Simulation summary

tetragonal ZrOS (space group P4/nmm, no. 129), Vac_Zr^{0} center, 48-atom supercell, elemental reference states by r²SCAN → ΔE_f 11.11 eV
Hf2ZrSe6 (space group P-3m1, no. 164), Vac_Se^{0} center (site 1 of 3), supercell size: 36 atoms by PBE+D3(BJ) (remark: doubtful: the moment doesn't fit the electron count, so bands are partly filled on this k-mesh) → net spin magnetisation per cell 1.262 Bohr magnetons, maximum site-projected spin moment 0.173 Bohr magnetons
ordered Ga0.5Al0.5N (space group Cm, no. 8) by PBE → volume per atom 11.2 Å³/atom
SnBi (space group I-4m2), (100) surface, 18.6 Å film by PBE → mean nearest-neighbor separation 3.155 Å, slab thickness between the outermost nuclei 15.90 Å, shortest nearest-neighbor distance 3.119 Å
K2Pb3C3O9F2 (space group P63/mmc, no. 194), 2D sheet, 1L by PBE+D3(BJ) → calculated direct gap E_g,dir 3.232 eV
HfZrO3Te (space group Pmm2, no. 25), 2D sheet, 2L by LDA → calculated direct gap E_g,dir 1.285 eV
ordered Cd0.6Zn0.4S0.6Se0.4 (space group R3m, no. 160) by r²SCAN → directional harmonic mean hole mass ⟨1/m_h*⟩⁻¹ 0.416 m_e
Hf2ZrTiO8 (space group I-4) by PBEsol0 → calculated energy gap 5.85 eV
tungstenite (WS2) (space group P63/mmc, no. 194), 2D sheet, 3L by LDA → CBM depth below vacuum 4.35 eV [experimental value: WS2 (R3m): electron affinity 3.62 eV (film, 1 layer, inverse photoemission with UPS)]
TlAlPAs (space group Pm), (010) surface, 14.6 Å film by LDA → CBM depth below vacuum 4.61 eV
Ni2B (space group I4/mcm, no. 140), P_B center, 1/8 substitution by r²SCAN → substitution energy -0.07 eV
SnS2 (space group Fd-3m), (001) surface, 10.6 Å film by PBE → mean nearest-neighbor separation 2.546 Å, slab thickness between the outermost nuclei 8.406 Å, shortest nearest-neighbor distance 2.487 Å
CoNi2Si6 (space group I4/mmm), (100) surface, 3.8 Å film by PBE → WF 4.50 eV
zinc-blende AlN, (110)-oriented surface, d_slab = 4.7 Å by WC → surface formation energy 2.51 J/m2
ordered Sc2Se0.5TeS1.5, 2D sheet by HSEsol (remark: doubtful) → WF 4.80 eV
Cd2Zn4S5Se (space group P3m1, no. 156), Ag_Cd center (next to 1 S and 3 Se), 1/6 substitution by LDA → calculated largest gap near E_F 0.495 eV, calculated HOMO-LUMO gap 0.000 eV
CdGeN2 (space group P3m1), (11-20) surface, 9.8 Å film by PBEsol → mean nearest-neighbor separation 1.918 Å, slab thickness between the outermost nuclei 9.028 Å, shortest nearest-neighbor distance 1.763 Å
ordered Sn0.2Si0.8C (space group P3m1, no. 156) by HSE06@PBE → calculated largest gap near E_F 1.845 eV, calculated HOMO-LUMO gap 1.845 eV
ordered In0.5Ga0.5S (space group R3m, no. 160) by LDA → directional harmonic mean hole mass ⟨1/m_h*⟩⁻¹ 0.297 m_e
2H-Si0.5Ge0.5, (11-20)-oriented surface, 3.9-Å-thick slab passivated with hydrogen by PBEsol → CBM depth below vacuum 2.61 eV
W4Ag (space group Fmmm), (010) surface, 6.7 Å film by PBE → WF 4.77 eV
NbW2GeSi5 (space group Cm), neutral Ge-on-W antisite (next to 2 Ge and 8 Si), 27-atom cell, from the pure elements by PBEsol → ΔE_f 4.20 eV
L21 Ni2MgSn, (110)-oriented surface, d_slab = 8.6 Å by PBEsol → mean nearest-neighbor separation 2.566 Å, slab thickness between the outermost nuclei 6.816 Å, shortest nearest-neighbor distance 2.493 Å
ZrHf3O8 (space group Cmmm), (010) surface, 10.4 Å film by HSE06@PBE → CBM depth below vacuum 3.58 eV